DFT results

With DFT (PBEsol), we obtain for the (110) surface of BaPdS2 in Cmcm (5.7 Å film) a calculated band gap Eg of 0.49 eV.

Calculations on a (10-10) film of AuGa (about 10 Å thick) with DFT (PBEsol) yield a calculated band gap Eg of 0.00 eV.

Calculations on a (010)-oriented surface of MgCdS2 in Pmmn, orthorhombic (10.6 Å film) with HSE06 hybrid DFT yield a calculated band gap Eg of 2.44 eV.

With GLLB-SC, we obtain for Ca3MgC6 in Pm, monoclinic a calculated band gap Eg of 2.64 eV.

As measured, In3Al2P5 (alloy, P63mc) has a band gap of 2.23 eV (nanostructure, 300 K, photoluminescence). Calculations on In3Al2P5 in I-4m2, tetragonal with HSE06 hybrid DFT yield a calculated band gap Eg of 2.06 eV.

In experiments on LaSe2 (P21/c), the band gap is 1.06 eV (film, optical transmission). With SCAN, we obtain for the (100) surface of LaSe2 in Immm (6.4 Å film) a calculated band gap Eg of 0.00 eV.

Calculations on MgNi in P6_3/mmc, hexagonal with r²SCAN+rVV10 yield a calculated band gap Eg of 0.00 eV.

Calculations on a (110)-oriented surface of ReGaSi in P4/nmm, tetragonal (9.0 Å film) with WC yield a calculated band gap Eg of 0.00 eV.

With HSE06 hybrid DFT, we obtain for a (101) film of Mn3N2 (about 11 Å thick, with Fe for the outermost Mn) a calculated band gap Eg of 0.00 eV.

Calculations on a (11-20)-oriented surface of Ni3GeSi in P-6m2, hexagonal (5.7 Å film) with mBEEF yield a calculated band gap Eg of 0.00 eV.

Calculations on HfRu2Ge in Fm-3m with HSE12s yield a calculated band gap Eg of 0.62 eV.

Calculations on a (110) film of TiRuRhZn (about 9 Å thick, with Ag for the outermost Rh) with HSE06 hybrid DFT yield a calculated band gap Eg of 0.00 eV.

With r2SCAN meta-GGA, we obtain for a (010)-oriented surface of GeSi2 in P2_1/m, monoclinic (7.8 Å film, hydrogen-capped) a calculated band gap Eg of 1.46 eV.

Calculations on a (001)-oriented surface of PdAuCu3 in C2/c, monoclinic (8.7 Å film) with DFT (PBEsol) yield a calculated band gap Eg of 0.00 eV.

With r²SCAN+D3(BJ), we obtain for Te6As7P in Pm a calculated band gap Eg of 0.00 eV.

With MS-PBEl, we obtain for the (100) surface of InAl2Sb3 in C2 (6.7 Å film) a calculated band gap Eg of 0.28 eV.

Calculations on Cs4HF2Br in Pmmm, orthorhombic with HSEsol yield a calculated band gap Eg of 4.17 eV.

Calculations on the (100) surface of Sr7Ca3 in P-1 (11.1 Å film) with v2-sregTM yield a calculated band gap Eg of 0.00 eV.

Calculations on a (010)-oriented surface of Ag2In5Sn in Cm, monoclinic (4.8 Å film) with HSEsol yield a calculated band gap Eg of 0.00 eV.

Calculations on the (110) surface of NbW2Mo in Fm-3m (6.7 Å film) with SOGGA yield a calculated band gap Eg of 0.00 eV.

With r2SCAN meta-GGA, we obtain for a (100)-oriented surface of HfTaAu in P4/nmm, tetragonal (8.6 Å film) a calculated band gap Eg of 0.00 eV.

Calculations on VSiSb in P4/nmm with HSE12s yield a calculated band gap Eg of 0.00 eV.

Calculations on HfPdNiAl in P-6m2, hexagonal with HISS yield a calculated band gap Eg of 0.00 eV.

With HSEsol, we obtain for a (11-20)-oriented surface of GaSiO3 in P-31m, trigonal (4.7 Å film) (remark: doubtful: the cells may differ in a second way, such as a distortion that only some of them made, so their differences needn't come from the stated change) a calculated band gap Eg of 4.75 eV.